Calculated properties

Within r²SCAN+SOC, HfAl7 (space group Fm-3m) is found to have an atomic volume of 16.6 A^3/atom.
Sr4N2ClI (space group R-3m) was studied in GGA-PBEsol, where its C33 equals 88.06 GPa, its C44 equals 27.49 GPa, its Hill-averaged Poisson ratio equals 0.249, its polycrystalline P-wave velocity equals 4.405 km/s, its v_t (polycrystal) equals 2.548 km/s and its θ_D from the mean sound velocity equals 290.7 K.
When unstrained BN (F-43m) is measured, the volume is 5.91 Å³/atom (diffraction). BN (boron nitride) (space group F-43m) (+1.2% uniaxial strain along [001]) was studied in non-SCC DFTB (tight binding), where its atomic volume equals 6.4 A^3/atom.
Within GGA-PBEsol, InAlP2 (space group P-4m2) (+3% biaxial strain in the (100) plane) is found to have an atomic volume of 23.7 A^3/atom.
LaBiAl2O6 (space group Imm2) (-1.5% uniaxial strain along [100]) was studied in HSE06 hybrid DFT (remark: without LO-TO splitting), where its highest-frequency Γ mode without LO–TO splitting equals 781 1/cm.
Within PET-MAD-S 1.6 (machine-learned potential), V5Pt (space group C2/m) is found to have a formation energy per atom of -0.30 eV atom⁻¹.
CaScGe2 (space group Amm2) (on the lattice of YScGe2) was studied in r2SCAN meta-GGA, where its DOS within ~0.2 eV of E_F equals 0.574 states/eV per atom, its mean magnitude of the group velocity on the Fermi surface equals 3.690 10⁵ m/s, its orientationally averaged unscreened plasma frequency equals 3.373 eV and its bulk resistivity × MFP, directional mean equals 18.21 10⁻¹⁶ Ω m².
Within r2SCAN meta-GGA, CaMg2Cu2 (space group I4/mmm) (remark: without LO-TO splitting) is found to have a highest-frequency Γ mode without LO–TO splitting of 297 1/cm.